First-principles data

With SCAN+rVV10, we obtain for WMo2Pt (P42/mmc, no. 131) (on the lattice of TiMo2Pt) a theoretical band gap of 0.00 eV.
Calculations on SrMgZnGa2 (I-4m2, no. 119) with r²SCAN yield an a of 4.399 Å, a c-axis length of 11.31 Å, a ρ_calc of 4.804 g/cm3, a mean NN distance of 2.765 Å, a smallest first-neighbour distance of strontium of 3.359 Å and a longest Sr–X distance (X = first-shell neighbor) of 3.583 Å.
Calculations on Mg2YAu2 (I4/mmm) with LDA yield a heat of formation of -0.62 eV atom⁻¹.
With HSE06, we obtain for TaNbSiGe (Pmm2, no. 25) a heat of formation of -0.32 eV atom⁻¹.
Experiment gives unstrained GeO2 (phase not stated) a static permittivity of 7.44 (in the basal plane, 298 K, infrared). Calculations on GeO2 (P21/c) (on the lattice of TiO2) with r²SCAN yield a static dielectric constant ε0 of 29.6.
Calculations on YNiAl2 (P4/mmm, no. 123) with WC (remark: doubtful: it includes the strain energy of another functional's geometry) yield an enthalpy of mixing ΔH_mix from the Pm-3m end members YAl and NiAl of 235.4 meV per atom.
With vdW-DF-cx, we obtain for Ti3ReNi2 (P4/mmm, no. 123) (+3% uniaxial strain along [100]) a D(E) averaged from about 0.2 eV below to about 0.2 eV above EF of 1.102 states/eV per atom, a strain energy of 6.672 meV per atom and an axial stress under uniaxial loading (tensile positive) of 5.021 GPa.
With TM, we obtain for La2ScSnN (P4/mmm, no. 123) a heat of formation of -1.09 eV atom⁻¹.
With HSEsol, we obtain for MoCr5 (C2/m, no. 12) a D(E) averaged from about 0.2 eV below to about 0.2 eV above EF of 0.441 states/eV per atom.
With rVV10, we obtain for HfZr2Se3Te3 (P3m1, no. 156) (at 1.5 GPa) (remark: without LO-TO splitting) a highest optical phonon frequency at Γ of 234 cm^-1.
With r2SCAN+D4, we obtain for C2SbO3 (C2/m, no. 12) (remark: doubtful: it includes the strain energy of another functional's geometry) a heat of formation of -0.94 eV atom⁻¹.
With HSE06, we obtain for SrW2O6 (C2/m) (-0.5% biaxial strain in the (001) plane) a lowest zone-center optical phonon frequency (negative if imaginary) of 110.6 cm^-1.
Calculations on AuPd2In3 (P4/mmm, no. 123) with PBEsol yield a D(E) averaged from about 0.2 eV below to about 0.2 eV above EF of 0.307 states/eV per atom, a ħω_p (directional average) of 6.915 eV, a Drude ħω_p (ab-plane component) of 7.228 eV, a c-axis Drude plasma frequency of 6.243 eV, a directionally averaged resistivity–mean free path product of 11.60 10⁻¹⁶ Ω m² and a bulk resistivity × MFP, basal plane of 10.87 10⁻¹⁶ Ω m².
Calculations on SrCa2Se3 (P-3m1, no. 164) with r²SCAN yield an electron effective mass m* of 0.40 m_e.
With PET-OMat-S (machine-learned potential), we obtain for ScPd2Ag (P4/mmm) a bulk modulus of 127 GPa.
With PBEsol, we obtain for MgCu2ZrTe4 (I-42m) a heat of formation of -0.37 eV atom⁻¹.
With r2SCAN+D3(BJ), we obtain for Pt2ZrTiS4Se4 (C2/m, no. 12) a ρ_calc of 6.400 g/cm3, a mean NN distance of 2.471 Å, an a of 11.68 Å, a b of 7.234 Å, a c-axis length of 8.279 Å and an angle between the a and c axes of the conventional cell of 133.8 deg.
With HSE06, we obtain for ScAu5 (P4/mmm) (remark: without LO-TO splitting) a highest optical phonon frequency at Γ of 223 cm^-1.
With PBEsol, we obtain for Rb2AsPS4 (P1, no. 1) a heat of formation of -0.66 eV atom⁻¹.
Calculations on Pt2GeSi (Cm) (on the lattice of Sn2GeSi) with WC (remark: doubtful) yield an average band velocity magnitude at EF of 6.826 10⁵ m/s.
Calculations on CdAlPSe (R3m, no. 160) with B3PW91 yield a theoretical lowest direct band-gap energy E_dir of 2.677 eV.
Calculations on Y3LuAl4 (Im-3m, no. 229) with r²SCAN yield a heat of formation of -0.45 eV atom⁻¹.
With TASK, we obtain for Na2In2S3Te (C2, no. 5) a theoretical band gap of 3.40 eV.
With PBEsol, we obtain for Rb2KTcO4 (I-4) (at 2.5 GPa) a lowest zone-center optical phonon frequency (negative if imaginary) of 66.44 cm^-1.
Calculations on W2RuNi (Pmm2) (-1% uniaxial strain along [001]) with r2SCAN-L yield a cell volume per atom of 14.1 A^3/atom.
As measured, BaN2 (C2/c) has a volume of 18.39 Å³/atom (295 K, diffraction). With r²SCAN, we obtain for BaN2 (C2/c, no. 15) a cell volume per atom of 18.5 A^3/atom.
Calculations on VCr3B2 (Fmm2, no. 42) with r²SCAN yield a D(E) averaged from about 0.4 eV below to about 0.4 eV above EF of 0.711 states/eV per atom and an ω_max(Γ) of the simulation cell of 685.8 cm^-1.
With HSE12s, we obtain for Ga4BP4Sb (R3m, no. 160) (at 3 GPa) a cell volume per atom of 19.5 A^3/atom.
Calculations on BaTa2O6 (C2/m, no. 12) with r2SCAN+D3(BJ)-ATM yield a lowest zone-center optical phonon frequency (negative if imaginary) of 79.62 cm^-1, an average ε∞ of 3.671 and a long-wavelength refractive index n∞ averaged over polarisation directions of 1.916.
With PET-OMAD-S (machine-learned potential), we obtain for B3PAsSb (Cm, no. 8) (-1.6% uniaxial strain along [100]) a cell volume per atom of 13.9 A^3/atom.
With PBEsol, we obtain for Ta2WIr (Fm-3m, no. 225) a GH of 115.8 GPa, a Hill-averaged Young's modulus of 305.3 GPa, a C11 of 415.2 GPa, a C12 of 212.3 GPa, a C44 of 126.5 GPa and a ħω_p (directional average) of 5.462 eV.
With r2SCAN+D4, we obtain for CuPt-ordered InAs0.5Sb0.5 (remark: doubtful: it includes the strain energy of another functional's geometry) a heat of formation of -0.27 eV atom⁻¹.